When Ag₂HgGeTeSe₃ [P1, no. 1] is calculated with r2SCAN+rVV10, the atomic volume is 27 Å3/atom.

When BaAl₃Si [I4mm, no. 107] is calculated with DFT (r2SCAN), the atomic volume is 22 Å3/atom.

We ran DFT (r2SCAN) on LaCo4B [P6/mmm] and found that its atomic volume is 13 Å3/atom.

We ran r2SCAN+rVV10 on CaSn₇(SCN)₈F₈ [Cm, no. 8] and found that its atomic volume is 19 Å3/atom.

We ran DFT (r2SCAN) on Sc₇Ge₂Te₂ [Imm2, no. 44] and found that its atomic volume is 22 Å3/atom.

We ran r2SCANh on Ca7MgTi16O40 [Fmm2] and found that its atomic volume is 13 Å3/atom.

When Hf₂CN [R3̄m, no. 166] is calculated with DFT (r2SCAN), the atomic volume is 12 Å3/atom.

When Y₁₇Bi₆SbO₃₆ [P1, no. 1] is calculated with r2SCANh, the atomic volume is 16 Å3/atom.

As measured, LaOF (R-3m) has a volume of 15.96 Å³/atom (diffraction). When rhombohedral LaOF [R-3m] is calculated with DFT (r2SCAN), the atomic volume is 16 Å3/atom.

We ran DFT (r2SCAN) on Au2Cd3 [R-3m] and found that its atomic volume is 19 Å3/atom.

We ran DFT (r2SCAN) on La₁₅LuSi₂₄O₇₂ [P1, no. 1] and found that its atomic volume is 14 Å3/atom.

When Zr6ON2 [Pnnm] is calculated with DFT (r2SCAN), the atomic volume is 16 Å3/atom.

When Zr₂TaTe₆ [C2/m, no. 12] is calculated with vdW-DF-cx, the atomic volume is 28 Å3/atom.

When FeVSbO6 [P42nm] is calculated with r2SCAN+U, the atomic volume is 11 Å3/atom.

When HfVO₄ [C2/m, no. 12] is calculated with hybrid DFT (HSE06), the atomic volume is 13 Å3/atom.

When Ce11O20 (P-1) is measured, the volume is 14.75 Å³/atom (diffraction). We ran DFT (r2SCAN) on Ce₁₁O₂₀ [P1̄, no. 2] and found that its atomic volume is 15 Å3/atom.

When Y₃AsS₂ [P3̄m1, no. 164] is calculated with DFT (r2SCAN), the atomic volume is 22 Å3/atom.

We ran r2SCAN+rVV10 on AgSbBr₄ [P2/c, no. 13] and found that its atomic volume is 31 Å3/atom.

We ran r2SCANh on Ag₈Al₇MoO₁₆ [P3̄m1, no. 164] and found that its atomic volume is 11 Å3/atom.

We ran r2SCAN+rVV10 on KZr₄Te₈ [R3̄m, no. 166] and found that its atomic volume is 36 Å3/atom.

When SmPdGa₃ [I4̄m2, no. 119] is calculated with r2SCAN+rVV10, the atomic volume is 18 Å3/atom.

When Li4Ti7O16 [Pnnm] is calculated with r2SCAN+U, the atomic volume is 11 Å3/atom.

We ran r2SCAN+rVV10 on Sr₂Ca₂Mg [I4/mmm, no. 139] and found that its atomic volume is 43 Å3/atom.

In the lab, IrTe2 (C2) shows a volume of 23.77 Å³/atom (100 K, diffraction). We ran rev-vdW-DF2 on 1T-iridium ditelluride and found that its atomic volume is 25 Å3/atom.